* tetragonal Pd6Si (No. 123), at 6 GPa: r2SCAN+SOC volume 14.6 Å³ per atom
* tetragonal ordered CuIn0.5Ga0.5Se2 (No. 82): PET-OMAD-S (machine-learned potential) volume 24.0 Å³ per atom
* M-Nb2O5 (I4/mmm), +2% uniaxial strain along [110]: DFT (r2SCAN) volume 14.4 Å³ per atom; vs observed: unstrained Nb2O5 (I4/mmm): volume 14.29 Å³/atom (diffraction)
* r-Al2Ti: DFT-PBEsol volume 15.6 Å³ per atom; vs observed: Al2Ti (Cmmm): volume 16.09 Å³/atom (diffraction)
* tetragonal ordered Sr0.5Ca0.5Te2 (No. 125): DFT-PBEsol volume 31.6 Å³ per atom
* trigonal Pt2SnS2Se4 (No. 156): rev-vdW-DF2 volume 21.6 Å³ per atom
* orthorhombic Ni2TaB4 (No. 71): HSE03 volume 8.5 Å³ per atom
* graphite (C) (No. 194), uniaxial strain ε = -0.75% along [1-100]: rVV10 volume 8.8 Å³ per atom; vs observed: unstrained C (P63/mmc): volume 8.82 Å³/atom (diffraction)
* FeCoSi (Pnma), +1.2% biaxial strain in the (010) plane: MACE-MPA-0 (machine-learned potential) volume 11.2 Å³ per atom
* MoNi2Ga (P4/mmm): DFT (LDA) volume 11.9 Å³ per atom
* Hf2Ta3Al6 (Cmmm): PET-OMAD-S (machine-learned potential) volume 16.9 Å³ per atom
* orthorhombic Cr3NbC4 (No. 42): DFT (r2SCAN) volume 9.1 Å³ per atom
* ScNi4Co (F-43m): DFT-PBEsol volume 12.0 Å³ per atom
* monoclinic AgLaSrSe3 (No. 12): PET-OMAD-S (machine-learned potential) volume 27.3 Å³ per atom
* rhombohedral BiRbCl6 (No. 166): BEEF-vdW volume 36.3 Å³ per atom
* monoclinic ordered Cd0.5Hg0.5S0.75Se0.25 (No. 6), biaxially strained by -2.25% in the (010) plane: DFT (LDA) volume 24.0 Å³ per atom
* trigonal AlPtLaO6 (No. 149): DFT-PBEsol volume 12.8 Å³ per atom
* monoclinic Ag2P2O7 (No. 12): DFT-PBEsol volume 12.7 Å³ per atom
* Ti4InSiC2 (P-6m2): DFT-PBEsol volume 13.6 Å³ per atom
* cubic SnTi3 (No. 221), biaxially strained by -1.6% in the (001) plane: vdW-DF2 volume 18.8 Å³ per atom
* Co5Ni3 (Cmmm), +1.5% uniaxial strain along [100]: DFT-PBEsol volume 10.4 Å³ per atom
* Fe9Co2Ni (P4/mmm): hybrid DFT (HSE06) volume 12.0 Å³ per atom
* orthorhombic HgGeSe (No. 31): DFT (r2SCAN) (remark: doubtful: it relaxed to a cell whose proportions differ from the given one's by over 8%) volume 27.5 Å³ per atom
* La2Cu2O5 (P42/m): DFT (r2SCAN) volume 13.6 Å³ per atom; vs observed: La2Cu2O5 (Pbam): volume 12.52 Å³/atom (296 K, diffraction)